Simulation summary

Q: What does SevenNet-0 (machine-learned potential) give for trigonal Ba3Bi2 (P-3m1) (constrained to the Sr3Bi2 lattice)?
A: The lowest ω_opt(Γ) (< 0 if imaginary) is 39.77 1/cm.

Task: estimate the BLYP result for rhombohedral CdCN2 (R-3m) (uniaxial [11-20] strain of -1.5%).
Answer: energy difference ΔE with respect to the unstrained lattice 0.733 meV per atom and uniaxial normal stress (compression negative) -1.092 GPa

Task: estimate the PBEsol result for rhombohedral LaInTe2 (R3m) (uniaxial [11-20] strain of +2%).
Answer: calculated energy gap 0.4 eV

Q: What does vdW-DF2 give for CsRbNa2S2 (P4mm)?
A: The direction-averaged hole mass m_h (harmonic mean) is 1.415 m_e, the isotropic shear modulus μ (Hill approximation) is 10.49 GPa, the VRH Young's modulus is 27.14 GPa, the elastic modulus C11 is 40.60 GPa and the elastic modulus C12 is 8.59 GPa.

Q: What does r2SCAN give for rhombohedral Be3Zn2SeTe4 (R3m) (uniaxial [11-20] strain of -1.5%)?
A: The lowest ω_opt(Γ) (< 0 if imaginary) is 38.56 1/cm.

Q: What does PBEsol give for monoclinic SnSeTe (C2/m)?
A: The electronic density of states near the Fermi level (within about 0.2 eV) is 0.437 states/eV per atom.

Task: estimate the PBE0+SOC result for CaAg2S2 (P-3m1) (on the lattice of SrAg2S2).
Answer: calculated minimum direct energy gap 2.491 eV

Task: estimate the HISS result for rhombohedral ordered Cd0.5Zn1.5SiO4 (R-3m).
Answer: calculated energy gap 5.1 eV

Q: What does r2SCAN+D3(BJ) give for antifluorite Li2Te (Fm-3m) (-0.5% biaxial strain in the (001) plane)?
A: The energy difference ΔE with respect to the unstrained lattice is 0.199 meV per atom and the average in-plane stress (tensile positive) is -0.287 GPa.

Q: What does PET-OMat-S (machine-learned potential) give for Sr3CaNi4C4 (I-42m)?
A: The volume per atom is 18 Å3/atom.

Task: estimate the mBEEF result for hexagonal Gd2O2S.
Answer: highest spin magnetic moment among all atomic sites 6.828 μB
Experimentally, Gd2O2S (P-3m1) has an ordered moment of 6.78 μB (powder, for Gd, 1.8 K, magnetisation plateau above 12 T).

Task: estimate the PET-OMat-S (machine-learned potential) result for CSi4 (R-3m).
Answer: volume per atom 16 Å3/atom

Task: estimate the SOGGA result for AuSn2 (R-3m) (+0.75% shear strain between [11-20] and [0001]) (remark: without LO-TO splitting).
Answer: highest phonon wavenumber at q = 0 (without LO–TO splitting) 115 1/cm

Task: estimate the HSE06 result for Y4S4TeSe (C2/m).
Answer: calculated energy gap 2.6 eV

Q: What does SOGGA give for WAg5 (R32)?
A: The volume per atom is 16 Å3/atom.

Task: estimate the r2SCAN result for hexagonal NaIF2 (P6_3/mmc).
Answer: CBM effective mass 0.71 m_e

Q: What does r2SCAN give for BAl2P2As (P3m1)?
A: The heat of formation is -0.3 eV atom⁻¹.

Task: estimate the r2SCAN result for tetragonal TiSi3C4 (P-4m2) (remark: without LO-TO splitting).
Answer: highest phonon wavenumber at q = 0 (without LO–TO splitting) 872 1/cm

Task: estimate the PBEsol result for monoclinic SnHfS2Se2 (C2).
Answer: calculated density 5.296 g/cm^3, average nearest-neighbor distance 2.547 Å, a 7.313 Å, b 7.313 Å, unit-cell edge length c 7.098 Å and β (conventional cell) 120.9 °

Task: estimate the AM05 result for cubic TiIrP (F-43m).
Answer: CBM effective mass 0.55 m_e

Task: estimate the PBEsol result for monoclinic ordered PtSi0.25Ge0.75 (Cm).
Answer: compression modulus 145 GPa

Q: What does SevenNet-l3i5 (machine-learned potential) give for orthorhombic Sb2OSe2 (Cmc2_1)?
A: The heat of formation is -0.5 eV atom⁻¹.

Q: What does PBEsol give for rhombohedral P?
A: The volume per atom is 15 Å3/atom.
As measured, P (Cmce) has a volume of 19.03 Å³/atom (293 K, diffraction).

Q: What does r2SCAN give for K2RuO2Cl4 (I4/mmm)?
A: The calculated energy gap is 1.8 eV.